Simulation summary

Q: What does HSE06 give for TiRh3 (space group R-3m, no. 166)?
A: The N(E) within ~0.4 eV of E_F is 0.595 states/eV per atom.

Q: What does SevenNet-0 (machine-learned potential) give for Mg5InGa (space group P4/mmm)?
A: The average volume per atom is 23.0 Å³ per atom.

Q: What does HISS give for RuRh3Al4 (space group P4/mmm, no. 123) (on the lattice of RuCo3Al4) (remark: without LO-TO splitting)?
A: The highest optical phonon frequency at Γ is 515 1/cm.

Task: estimate the r²SCAN result for V6RhNi (space group Pm-3, no. 200).
Answer: formation energy from the elements -0.26 eV/atom

Q: What does PBEsol give for Sn5S2Te3 (space group Cm, no. 8) (+2% biaxial strain in the (001) plane)?
A: The strain-induced change in total energy is 3.926 meV/atom and the direction-averaged in-plane stress σ_ip (positive for tension) is 1.066 GPa.

Q: What does optB88-vdW give for TiTa2V3N6 (space group P3m1, no. 156)?
A: The N(E) within ~0.4 eV of E_F is 0.360 states/eV per atom.

Q: What does LDA give for hafnium(IV) oxide (HfO2) (space group P42/nmc, no. 137)?
A: The calculated band gap is 4.55 eV.
Measurements on HfO2 (amorphous) find a band gap of 5.7 eV (electron energy loss spectroscopy).

Q: What does r2SCAN+SOC give for Sr2CuGa (space group R3m, no. 160) (remark: doubtful)?
A: The mean Fermi velocity ⟨v_F⟩ is 3.043 10⁵ m/s.

Q: What does PBEsol give for PtSi2 (space group Pnnm, no. 58)?
A: The average volume per atom is 15.7 Å³ per atom.

Task: estimate the r²SCAN result for VAu3 (space group P4/nmm, no. 129).
Answer: softest optical mode frequency at q = 0 (negative if unstable) 43.54 1/cm

Task: estimate the MACE-MPA-0 (machine-learned potential) result for TiFeNiSi2 (space group I-4m2, no. 119).
Answer: formation energy from the elements -0.57 eV/atom

Task: estimate the r²SCAN result for lead hafnium oxide (PbHfO3) (space group R3m, no. 160) (-2.25% biaxial strain in the (0001) plane, other dimensions held).
Answer: calculated band gap 3.43 eV
Measurements on unstrained PbHfO3 (perovskite, Pbam) find a band gap of 3.4 eV (optical measurement).